Simulation summary

| compound | space group | case | method | remark | result | expt. |
|---|---|---|---|---|---|---|
| Sn4Se4Br | I4/m | (100) surface | RPBE | - | work function 4.76 eV | - |
| Sn3Te | P4/mmm | (110) surface | r²SCAN | - | Ead (intact H2O, r2SCAN) -0.22 eV | - |
| Ga2GeS | I-42d | Br on S's site | a hydrogen-like model (on r2SCAN's band mass) | a hydrogen-like estimate | HSE06 donor charge transition level below the conduction band minimum 0.01 eV; depth of the deepest CTL from the closest band edge (HSE06 hybrid functional) 0.01 eV | - |
| Mg2AsN3 | Cmc21 | - | HSE06 | - | magnetic moment per atom 0.00 Bohr magnetons per atom | - |
| LaIr2As2 | P4/nmm | (101) surface | r2SCAN+rVV10 | - | surface energy per unit area 1.33 J m-2 | - |
| Tl2SiS3 | P-1 | - | G0W0 with spin-orbit coupling | - | calculated energy band gap 3.00 eV | band gap = 2.6 eV |
| YGe3 | Cmcm | - | r2SCAN+rVV10 | - | volume per atom 20.4 Å³ per atom | - |
| FeCo4Ni8 | C2/m | (11-4) surface | r²SCAN | - | surface energy per unit area 2.23 J m-2 | - |
| Sr3Ta4O12F2 | R-3m | - | HSE06 | - | E_form -3.25 eV/atom | - |
| Sr3Ge2B6O16 | P-1 | - | HSE06 | - | calculated smallest direct gap 6.73 eV | - |
| AlZr3N2 | P63/mmc | - | r²SCAN | - | magnetic moment per atom 0.00 Bohr magnetons per atom | - |
| La3GaO6 | Cmc21 | (110) surface | r2SCAN+rVV10 | - | electron affinity (semilocal DFT) 0.71 eV; ionization potential (semilocal DFT) 5.12 eV | - |
| Cd31Be8IrTe40 | P1 | - | r2SCAN+rVV10 | - | bulk modulus B 46 GPa | - |
| Hf2Ta2NbC5 | R3m | neutral C vacancy defect (Vac_C) | r²SCAN | - | change in total cell magnetization due to one vacancy 0.00 μB | - |
| Mn5FeCo6 | Cmmm | - | r²SCAN | - | bulk modulus B 208 GPa | - |
| ordered Ba0.2Sr0.8O | R-3m | (10-110) surface | r2SCAN+rVV10 | - | ionization potential (semilocal DFT) 3.94 eV; electron affinity (semilocal DFT) 0.76 eV | - |
| CuUF6 | R-3 | (01-12) surface | r2SCAN+rVV10 | - | work function 5.69 eV | - |
| CsCuO | Cmcm | - | HSE06 | - | E_form -0.98 eV/atom | - |
| Tm2TiO5 | Pnma | Ag interstitial (Ag_i) | the study of a defect in HSE06 (with r2SCAN's lattice and size correction) | 4f levels left out | HSE06 donor charge transition level below the conduction band minimum 1.11 eV; HSE06 defect acceptor level above the VBM 4.16 eV; depth of the deepest CTL from the closest band edge (HSE06 hybrid functional) 1.11 eV | - |
| Ca2RuO4 | P21/c | - | r²SCAN | - | elongation of the equilibrium crystal habit 1.04; Wulff shape flatness 1.165; Wulff area fraction of the main facet family 30 %; weighted surface energy of the Wulff shape 1.14 J m-2; ΔEf (5 nm particle) -2.260 eV/atom; equilibrium morphology sphericity 0.91 | - |
| tetradymite-type Sb2Te2Se | R-3m | - | HSE06 | - | calculated energy band gap 0.18 eV | band gap = 0.34 eV (296 K, optical transmission) |
| Pd3AuGa4 | R3 | (3-1-21) surface, slab: large | RPBE | - | CO adsorption energy (RPBE) -0.66 eV | - |
| ordered GeSe0.25S0.75 | P-1 | start: r²SCAN | GW (G0W0@r2SCAN) | - | calculated energy band gap 1.81 eV | - |
| CaPtF6 | R-3 | - | r2SCAN+rVV10 | - | E_form -2.60 eV/atom | - |
| KHg(NO3)Cl2 | P63/mmc | - | r2SCAN+rVV10, averaged at 300 K | - | ⟨mh*⟩ 32.61 m0 | - |
| Ti3B2 | P4/mbm | - | r²SCAN | - | E_form -0.64 eV/atom | - |
| MnPdAs | P-62m | - | r²SCAN | - | bulk modulus B 119 GPa | - |
| AgZnInSe3 | Cm | F interstitial (F_i) | the study of a defect (r2SCAN+rVV10, against HSE06's band edges) | - | defect formation energy at mid-gap under the most favorable growth conditions 0.43 eV; interstitial E_f at EF = Eg/2 (elemental chemical potential) -2.77 eV | - |
| MnP-type PdGe | - | (011) surface, sites: 1 | RPA, on RPBE's structures | - | hydrogen adsorption energy in the random phase approximation -0.15 eV | - |
| β-Ca2SiO4 | - | (10-1) surface | r²SCAN | - | surface energy per unit area 0.89 J m-2 | - |
| Sc6Co5 | I4/mmm | - | PBEsol | the magnetic order is undecided | maximum magnetic moment on an individual atom 0.58 μB; saturation magnetisation μ_0M_s 0.10 T; absolute value of the spin polarization at EF 47 %; energy change from FM to the most stable non-FM ordering 1 meV per magnetic atom | - |
| MnSb2O6 | P-31m | (0001) surface | r²SCAN | - | H adsorption energy at an anion site 0.60 eV | - |